Pb₅Si₃ (R3m) was studied in LAK (remark: doubtful: it includes the strain energy of another functional's geometry), where its formation energy per atom equals 0.43 eV/atom.
KYNiO₃ (Imm2) was studied in DFT (r2SCAN) (remark: doubtful: it includes the strain energy of another functional's geometry), where its formation energy per atom equals -2.18 eV/atom.
SnSi₅ (C2/m) was studied in DFT-PBE (remark: doubtful: it includes the strain energy of another functional's geometry), where its formation energy per atom equals 0.11 eV/atom.
Within DFT-PBEsol, ordered Ta₁.₅Nb₁.₅CAs₂ (P3̄m1) is found to have a formation energy per atom of -0.33 eV/atom.
Within TPSS, orthorhombic palladium monogermanide (remark: doubtful: it includes the strain energy of another functional's geometry) is found to have a formation energy per atom of -0.47 eV/atom.
ordered Ba₀.₅Sr₀.₅SnS₃ (P6̄m2) was studied in MACE-MPA-0 (machine-learned potential), where its formation energy per atom equals -0.97 eV/atom.
Within DFT-PBEsol, TiCr3S6 (R3) is found to have a formation energy per atom of -0.92 eV/atom.
Within DFT-PBEsol, ordered PbS₀.₂₅Se₀.₇₅ (Imma) is found to have a formation energy per atom of -0.57 eV/atom.
Within PBE+D2, YIn₃Al₂N₆ (Cm) (remark: doubtful: it includes the strain energy of another functional's geometry) is found to have a formation energy per atom of -0.69 eV/atom.
GeBiSb₃S₇ (P3m1) was studied in r2SCAN+rVV10 (remark: doubtful: it includes the strain energy of another functional's geometry), where its formation energy per atom equals -0.31 eV/atom.
Ni6Sn2BiSb (Pmm2) was studied in DFT (LDA) (remark: doubtful: it includes the strain energy of another functional's geometry), where its formation energy per atom equals -0.12 eV/atom.
ordered SrTi₀.₅Zr₀.₅O₃ (P4/mmm) was studied in MACE-MPA-0 (machine-learned potential), where its formation energy per atom equals -3.31 eV/atom.
ZrTaWSi₆ (P2) was studied in r2SCAN+rVV10 (remark: doubtful: it includes the strain energy of another functional's geometry), where its formation energy per atom equals -0.41 eV/atom.
GeZrO₄ (Pmn2₁) was studied in DFT-PBEsol, where its formation energy per atom equals -2.58 eV/atom.
Within DFT-PBEsol, Ca₂HfSnO₆ (Pmm2) is found to have a formation energy per atom of -2.82 eV/atom.
Within DFT (r2SCAN), ordered ScTe₀.₅Se₀.₅ (P3m1) (remark: doubtful: it includes the strain energy of another functional's geometry) is found to have a formation energy per atom of -1.40 eV/atom.
TiCoCuAl (P4mm) was studied in DFT-PBEsol (remark: doubtful: it includes the strain energy of another functional's geometry), where its formation energy per atom equals -0.36 eV/atom.
Within MACE-MPA-0 (machine-learned potential), TiRuWN₃ (Pm) is found to have a formation energy per atom of -0.52 eV/atom.
ReSeTe (R3m) was studied in DFT (r2SCAN) (remark: doubtful: it includes the strain energy of another functional's geometry), where its formation energy per atom equals 0.10 eV/atom.
Within DFT (r2SCAN), In₄GaNSb₄ (Cm) is found to have a formation energy per atom of -0.09 eV/atom.
Within DFT-PBEsol, carbon dioxide (P6₃22) is found to have a formation energy per atom of -0.79 eV/atom.
YNiC2 (Amm2) was studied in DFT-PBE, where its formation energy per atom equals -0.40 eV/atom.
PbRu₃O₈ (C2/m) was studied in DFT-PBE, where its formation energy per atom equals -0.94 eV/atom.
Rb2PtCl4 (P4/mmm) was studied in PET-OMAD-S (machine-learned potential), where its formation energy per atom equals -1.38 eV/atom.
Within DFT-PBE, ordered NiGa₀.₄Al₀.₆ (P4/mmm) is found to have a formation energy per atom of -0.55 eV/atom.
CrHfN₂ (P4/mmm) was studied in SevenNet-l3i5 (machine-learned potential), where its formation energy per atom equals -1.09 eV/atom.
In the lab, AuZn (Pm-3m) shows a formation enthalpy of -46.1 kJ/mol, or -0.239 eV/atom (298 K). Within DFT-PBEsol, AuZn (R3̄m) is found to have a formation energy per atom of -0.14 eV/atom.
Within DFT-PBEsol, Ti4Ni3P8 (P-4m2) (remark: doubtful: it includes the strain energy of another functional's geometry) is found to have a formation energy per atom of -0.90 eV/atom.
In the lab, Si3N4 (P63/m) shows a formation enthalpy of -828 kJ/mol (powder, 298.15 K, fluorine combustion calorimetry). Within PBEsol+D3, beta-silicon nitride is found to have a formation energy per atom of -1.42 eV/atom.
Within DFT-PBE, Pb₃Si₅C₄ (P3m1) is found to have a formation energy per atom of 0.76 eV/atom.
WSn2 (P6222) was studied in DFT-PBE, where its formation energy per atom equals 0.52 eV/atom.
Within WC, Sr₂PbTiO₆ (I4/m) (remark: doubtful: it includes the strain energy of another functional's geometry) is found to have a formation energy per atom of -2.47 eV/atom.